Simulation summary

Q: What does B3LYP give for CuO$_{14}$S$_2$Te$_2$Y$_2$ (P$\bar{1}$)?
A: The largest single-site spin moment (m$_{max}$) is 0.719 μB.

Task: estimate the HSE06+D3(BJ) result for an isolated sheet of PS$_4$V (C2/m) (1 layer thick).
Answer: largest single-site spin moment (m$_{max}$) 1.897 μB

Q: What does r2SCAN+rVV10 give for a (100) slab of ClMnO$_3$Sr$_2$ (P4/nmm) (7.7 Å slab)?
A: The largest single-site spin moment (m$_{max}$) is 3.416 μB.

Q: What does PBEsol give for a (110) slab of Ba$_2$MnO$_6$Po (Fm$\bar{3}$m) (11.6 Å slab) (remark: not the ground state)?
A: The largest single-site spin moment (m$_{max}$) is 2.567 μB.

Task: estimate the PBEsol result for Te incorporated on the Bi sublattice (Te$_{\mathrm{Bi}}$) in eulytite (bismuth orthosilicate) (substituted fraction x = 1/8) (remark: doubtful: the result may have an error that comes from the set-up or the analysis).
Answer: largest single-site spin moment (m$_{max}$) 0.194 μB

Q: What does LDA+U give for perovskite CrInO$_3$ (remark: not the ground state)?
A: The largest single-site spin moment (m$_{max}$) is 2.795 μB.
When CrInO3 (Pnma) is measured, the ordered moment is 2.5 μB (for Cr, at 1.5 K, by neutron diffraction, on a polycrystal).

Task: estimate the HSE06 result for O$_4$VZn$_2$ (Fd$\bar{3}$m).
Answer: largest single-site spin moment (m$_{max}$) 1.112 μB

Q: What does r2SCAN+rVV10 give for MnS$_6$Te$_2$ (C2/m)?
A: The largest single-site spin moment (m$_{max}$) is 3.061 μB.

Task: estimate the PBEsol+U+SOC result for ScInGaCrO$_{6}$ (R3, no. 146).
Answer: largest single-site spin moment (m$_{max}$) 2.991 μB and largest orbital moment magnitude on any atom 0.031 μB

Task: estimate the r2SCAN result for Pt substituting for Mg in MgAl2O4 spinel (Fd-3m) (1 in 8) (remark: doubtful).
Answer: largest single-site spin moment (m$_{max}$) 1.122 μB

Task: estimate the LDA result for a neutral missing Zn atom (V$_{\mathrm{Zn}}$) (site 3 of 8) in S$_5$SeTe$_2$Zn$_8$ (P3m1) (supercell of 48 atoms).
Answer: largest single-site spin moment (m$_{max}$) 0.000 μB

Task: estimate the RS-DDH result for a neutral native Li interstitial (Li$_{\mathrm{i}}$) in K$_2$LiSb (Cmcm) (supercell of 32 atoms).
Answer: largest single-site spin moment (m$_{max}$) 0.013 μB

Task: estimate the r2SCAN result for Bi$_8$EuMg$_4$Sr$_3$ (Amm2).
Answer: largest single-site spin moment (m$_{max}$) 6.951 μB and excess enthalpy over a mechanical mixture of I4/mmm EuMgBi$_2$ and I4/mmm SrMgBi$_2$ 0.374 meV/atom

Task: estimate the HISS result for CrLaS$_3$ (Pnma).
Answer: largest single-site spin moment (m$_{max}$) 3.002 μB

Q: What does MS0 give for Sr incorporated on the Rb sublattice (Sr$_{\mathrm{Rb}}$) (12-fold site) in CrH$_6$Rb$_3$ (Fm$\bar{3}$m) (substituted fraction x = 1/12)?
A: The largest single-site spin moment (m$_{max}$) is 2.770 μB.

Q: What does PBEsol give for Hf2MoO6 (P-1)?
A: The largest single-site spin moment (m$_{max}$) is 1.196 μB.

Task: estimate the r2SCAN result for a (11$\bar{2}$0) slab of CsEuS$_2$ (R$\bar{3}$m) (4.1 Å slab).
Answer: largest single-site spin moment (m$_{max}$) 6.149 μB

Q: What does r2SCAN give for Cs incorporated on the Ba sublattice (Cs$_{\mathrm{Ba}}$) (7-fold site) in Ba$_3$O$_6$V (Cmc2$_1$) (16.7% Cs doping) (remark: doubtful)?
A: The largest single-site spin moment (m$_{max}$) is 0.713 μB.

Q: What does HSE06 give for CuAl$_2$O$_4$ (copper aluminate) (Fddd) (remark: doubtful: it relaxed to a cell whose proportions differ from the given one's by over 8%)?
A: The largest single-site spin moment (m$_{max}$) is 0.804 μB.

Task: estimate the r2SCAN result for Sr$_2$FeNbO$_6$ (strontium iron niobate) (P2$_1$/c) (remark: not the ground state).
Answer: largest single-site spin moment (m$_{max}$) 4.123 μB

Q: What does rVV10 give for an isolated sheet of Cl$_6$MgV$_2$ (C2/m) (number of layers: 2) (remark: not the ground state)?
A: The largest single-site spin moment (m$_{max}$) is 2.583 μB.

Q: What does PBEsol give for a (10$\bar{1}$0) slab of LiSe$_2$Tb (R$\bar{3}$m) (3.5 Å slab)?
A: The largest single-site spin moment (m$_{max}$) is 5.829 μB.

Task: estimate the AM05 result for Cr$_2$NiO$_6$Ti (R3).
Answer: largest single-site spin moment (m$_{max}$) 2.684 μB

Task: estimate the HLE16 result for a (100) slab of CuNb$_2$O$_6$ (copper niobate) (P$\bar{1}$) (10.9 Å slab) (remark: not the ground state).
Answer: largest single-site spin moment (m$_{max}$) 0.500 μB